Computed values

TmCd$_3$ [Cmcm, No. 63]
functional: r2SCAN
cell volume per atom: 22.6 Å3/atom
lab value: volume 22.60 Å³/atom (diffraction)

CaEuAsCl [R3m, No. 160]
functional: r²SCAN+rVV10
cell volume per atom: 27.1 Å3/atom

Cs$_3$NdAc$_2$Se$_6$ [C2/m, No. 12]
functional: r²SCAN+rVV10
cell volume per atom: 36.8 Å3/atom

La3Pt4Ga4 [Immm]
functional: r2SCAN
cell volume per atom: 20.5 Å3/atom

Cs$_2$K$_3$NiAs$_2$ [P6$_3$/mmc, No. 194]
functional: r²SCAN+rVV10
cell volume per atom: 35.8 Å3/atom

Ag$_3$ZrS$_4$ [P$\bar{4}$3m, No. 215]
functional: r²SCAN+rVV10
cell volume per atom: 27.5 Å3/atom

Ca$_3$Ag$_2$Ga$_4$ [C2/m, No. 12]
functional: r2SCAN
cell volume per atom: 21.7 Å3/atom

CuMnCrO$_4$ [Imma, No. 74]
functional: r²SCAN+U
cell volume per atom: 10.3 Å3/atom

Ba$_2$Hf$_3$S$_8$ [C2/m, No. 12]
functional: r²SCAN+rVV10
cell volume per atom: 26.9 Å3/atom

SrCa$_7$Mn$_5$Ti$_3$O$_{24}$ [Cm, No. 8]
functional: r²SCAN+U
cell volume per atom: 10.8 Å3/atom

CsAg2PSe4 [I222]
functional: r²SCAN+rVV10
cell volume per atom: 28.5 Å3/atom

Rb$_2$TlInF$_6$ [R$\bar{3}$, No. 148]
functional: r2SCAN
cell volume per atom: 19.8 Å3/atom

AgPbCuO$_4$ [Imma, No. 74]
functional: r2SCAN
cell volume per atom: 13.4 Å3/atom

ZrRhPt [P6$_3$/mmc, No. 194]
functional: r2SCAN
cell volume per atom: 16.5 Å3/atom

Ca3Zn8Al3 [Immm]
functional: r2SCAN
cell volume per atom: 18.5 Å3/atom

Y$_3$PdO$_6$ [R$\bar{3}$, No. 148]
functional: r2SCAN
cell volume per atom: 14.2 Å3/atom